Computed values

Ag3AsSe3 [R3c] was studied in r²SCAN, where its volume equals 24 Å³/atom. In the lab, it shows a volume of 23.06 Å³/atom (diffraction).
Tb2Mn12P7 [P-6, no. 174] was studied in r²SCAN, where its volume equals 14 Å³/atom.
Within r²SCAN, SrMnFeP2 [I-4m2, no. 119] is found to have a volume of 19 Å³/atom.
Fe3SnV2(PO4)6 [P1, no. 1] was studied in r2SCAN+U, where its volume equals 12 Å³/atom.
AgPd2(PO4)2 [Fddd, no. 70] was studied in r²SCAN, where its volume equals 12 Å³/atom.
SrCaZn2Sn2 [P-3m1, no. 164] was studied in r²SCAN, where its volume equals 27 Å³/atom.
Within r²SCAN, La2PtAu3 [Pmm2, no. 25] is found to have a volume of 24 Å³/atom.
Cu3MgV4O14 [P1, no. 1] was studied in r2SCAN+U, where its volume equals 13 Å³/atom.
RaPb2As2 [R-3m, no. 166] was studied in r2SCAN+rVV10, where its volume equals 33 Å³/atom.
Within r2SCAN+rVV10, vacancy-ordered double perovskite Cs2HfBr6 is found to have a volume of 35 Å³/atom.
YNi3Al2 [P6/mmm] was studied in r²SCAN, where its volume equals 15 Å³/atom.
Within r²SCAN, MgRhCu2 [P4/mmm, no. 123] is found to have a volume of 13 Å³/atom.
Within r²SCAN, La4Ir3Ge [Pmm2, no. 25] is found to have a volume of 25 Å³/atom.
Within r²SCAN, La4Ir3 [R-3m, no. 166] is found to have a volume of 26 Å³/atom.
Within r²SCAN, Nb2Ru3Sn [Cmmm, no. 65] is found to have a volume of 16 Å³/atom.
Within r²SCAN, Zr2CoGa8 [P4/mmm] is found to have a volume of 16 Å³/atom.